Simulation summary

According to optB88-vdW, TiMoSi2 (space group No. 11) has a DOS within ~0.2 eV of EF of 0.577 states/eV per atom.
According to GGA-PBEsol, the (10-10) surface plane of Ti2Ga (space group No. 194) (3.9 Å film) has a DOS within ~0.2 eV of EF of 2.070 states/eV per atom.
At the GGA-PBE level, the (0001) surface plane of NbCo3 (space group No. 194) (4.1 Å film) shows a DOS within ~0.2 eV of EF of 2.005 states/eV per atom.
At the r2SCAN meta-GGA level, TaAsP (space group No. 12) shows a DOS within ~0.2 eV of EF of 0.084 states/eV per atom.
At the GGA-PBEsol level, HfZrTi2N4 (space group No. 139) shows a DOS within ~0.2 eV of EF of 0.396 states/eV per atom.
At the PBE+D3 level, stage-1 LiC6 shows a DOS within ~0.2 eV of EF of 0.158 states/eV per atom.
At the r2SCAN meta-GGA level, D022 TiAl3 shows a DOS within ~0.2 eV of EF of 0.405 states/eV per atom and a Fermi velocity averaged over the Fermi surface of 4.998 10⁵ m/s.
According to GGA-PBE, a (11-20) film of YGa2 (about 8 Å thick) (remark: doubtful) has a DOS within ~0.2 eV of EF of 0.782 states/eV per atom.
When LaMn2Ge2 (I4/mmm) is measured, the ordered moment is 3.13 μB (for Mn, roughly, the total of in-plane spiral and ferromagnetic components, at 28 K, by neutron diffraction, on a powder). According to DFT-LDA, LaMn2Ge2 (space group I4/mmm) has a DOS within ~0.2 eV of EF of 0.669 states/eV per atom, a spin polarization near the Fermi level of -14.71 % and a largest atomic spin magnetic moment of 1.849 μ_B.
According to GGA-PBE, the (100) surface plane of cuprostibite (Cu2Sb) (10.1 Å film) has a DOS within ~0.2 eV of EF of 0.304 states/eV per atom.
According to GGA-PBE, the (100) surface of TiIrO4 (space group Cmmm) (6.4 Å film) has a DOS within ~0.2 eV of EF of 0.470 states/eV per atom.
At the GGA-PBEsol level, CoPtGeSi (space group No. 26) shows a DOS within ~0.2 eV of EF of 0.242 states/eV per atom.
At the GGA-PBEsol level, MnCoCuAl (space group No. 99) (remark: not the ground state) shows a DOS within ~0.2 eV of EF of 0.482 states/eV per atom, a Fermi velocity averaged over the Fermi surface of 4.374 10⁵ m/s, a spin polarization near the Fermi level of -3.88 % and a largest atomic spin magnetic moment of 3.349 μ_B.
At the GGA-PBE level, the (100) surface of PtPdGeSi (space group Pmn21) (7.1 Å film) shows a DOS within ~0.2 eV of EF of 0.388 states/eV per atom.
At the GGA-PBE level, the (100) surface plane of Cs2ZrPAs (space group No. 71) (5.2 Å film) shows a DOS within ~0.2 eV of EF of 0.916 states/eV per atom.
According to GGA-PBEsol, the (001) surface of Fe (space group Fm-3m) (8.5 Å film) (remark: doubtful) has a DOS within ~0.2 eV of EF of 2.257 states/eV per atom.